At the RPBE level, C49 zirconium disilicide shows a bulk modulus of 120 GPa.

At the LAK level, layered lithium cobalt oxide (R-3m) shows an elastic constant C33 of 235 GPa, an elastic constant C44 of 58.9 GPa and an elastic constant C66 of 148 GPa.

At the r2SCANh level, Heusler alloy TiRu2Ge shows a theoretical least direct gap of 0.87 eV.

According to SCAN, orthorhombic molybdenum trioxide has a lattice constant a of 14.432 Å, a lattice constant b of 3.672 Å and a lattice constant c of 3.917 Å. In the lab, it shows a = 13.864, b = 3.698, c = 3.958 Å (powder X-ray diffraction, on the paper's own axes).

At the r2SCAN+D3 level, orthorhombic perovskite samarium scandate shows a static dielectric constant of 23.1. In experiments on it, the static permittivity is 24 (capacitance at room temperature).

At the vdW-DF2 level, ZrW2O8 (P213) shows a bulk modulus of 85 GPa. When ZrW2O8 (P213) is measured, the bulk modulus is 104.3 GPa (0 K, resonant ultrasound).

According to r2SCANh, sulvanite Cu3NbSe4 (P-43m) has a volume of 22.8 Å³ per atom.

According to r2SCANh, manganese(II) bromide (P-3m1) has a theoretical band gap of 4.39 eV. When MnBr2 (P-3m1) is measured, the band gap is 4.4 eV (film, 1 layer, 1.7 K, scanning tunnelling spectroscopy).

At the vdW-DF-cx level, A15 V3Ge (Pm-3n) shows a lattice constant a of 4.710 Å. Measurements on V3Ge (Pm-3n) find a = 4.768 Å (diffraction).

At the revPBE+D3 level, CsTa3O12Se2 (P-3m1) shows a lattice constant a of 5.585 Å and a lattice constant c of 10.723 Å. Measurements on it find a = 5.515, c = 10.571 Å (293 K, diffraction).

At the HSE level, BaPd(IO3)4 (P1) shows a volume of 17.5 Å³ per atom. Measurements on it find a volume of 16.60 Å³/atom (293 K, diffraction).

At the BLYP level, rock-salt AgF (Fm-3m) (remark: the same as its TO mode, since it is a metal in this method) shows a LO phonon at Γ of 141 cm⁻¹. Experimentally, it has a zone-centre LO phonon of 9.6 THz, or 320 cm⁻¹ (NaCl structure).